Simulation summary

post-perovskite MgGeO3; HISS; theoretical largest energy gap near the Fermi level 5.971 eV; theoretical gap between the highest occupied and lowest unoccupied levels 5.971 eV; vs observed: MgGeO3 (Pbca): optical gap = 5.68 eV (polycrystal, 295 K, diffuse reflectance)